DFT results

Measurements on Fe4O5 (Cmcm) find a bulk modulus of 188 GPa (high-pressure Fe4O5, powder, 300 K, synchrotron XRD in diamond-anvil cell).
Q: What does r²SCAN+rVV10 give for Fe<sub>4</sub>O<sub>5</sub> [Cmcm, No. 63]?
A: The bulk modulus B<sub>0</sub> is 212 GPa.

When In2O3 (Ia-3) is measured, the bulk modulus is 184 GPa (powder, synchrotron XRD in diamond anvil cell at room temperature).
Task: estimate the PET-OMAD, Reuss's bound at 300 K, on a structure that the potential relaxed and DFT didn't result for c-indium sesquioxide.
Answer: bulk modulus B<sub>0</sub> 148 GPa

Task: estimate the vdW-DF-cx result for geversite (platinum diantimonide).
Answer: bulk modulus B<sub>0</sub> 117 GPa

When W (Im-3m) is measured, the bulk modulus is 323 GPa (298 K).
Task: estimate the optB88-vdW result for α-wolfram.
Answer: bulk modulus B<sub>0</sub> 307 GPa

As measured, NiS2 (Pa-3) has a bulk modulus of 109 GPa (vaesite, linear P-V fit to 4 GPa, static compression).
Task: estimate the vdW-DF2 result for cubic nickel disulphide.
Answer: bulk modulus B<sub>0</sub> 69 GPa

Measurements on VB2 (P6/mmm) find a bulk modulus of 286 GPa.
Task: estimate the MS2 result for hexagonal vanadium diboride.
Answer: bulk modulus B<sub>0</sub> 299 GPa

Experimentally, CdSe (P63mc) has a bulk modulus of 53 GPa.
Task: estimate the SCAN result for zinc blende cadmium(II) selenide [F-43m, No. 216].
Answer: bulk modulus B<sub>0</sub> 53 GPa

Measurements on CoCO3 (R-3c) find a bulk modulus of 125 GPa.
Task: estimate the RPA result for calcite-type cobalt(II) carbonate (after r2SCAN+U structural relaxation) (remark: Reuss's bound; only a stand-in for this quantity).
Answer: bulk modulus B<sub>0</sub> 130 GPa

When Nb2SnC (P63/mmc) is measured, the bulk modulus is 180 GPa (MAX phase).
Q: What does vdW-DF3-opt2 give for niobium tin carbide MAX phase?
A: The bulk modulus B<sub>0</sub> is 170 GPa.

Experimentally, Ba (Im-3m) has a bulk modulus of 9.6 GPa (bcc).
Q: What does DFT (PBE) give for bcc barium metal?
A: The bulk modulus B<sub>0</sub> is 9 GPa.

In experiments on ZrB12 (Fm-3m), the bulk modulus is 234 GPa (from elastic constants measured at low temperature).
Task: estimate the r²SCAN0 result for zirconium dodecaboride [Fm-3m, No. 225].
Answer: bulk modulus B<sub>0</sub> 249 GPa

Measurements on CaTe (Fm-3m) find a bulk modulus of 42 GPa (powder).
Task: estimate the MS2 result for rock salt calcium monotelluride [Fm-3m, No. 225].
Answer: bulk modulus B<sub>0</sub> 39 GPa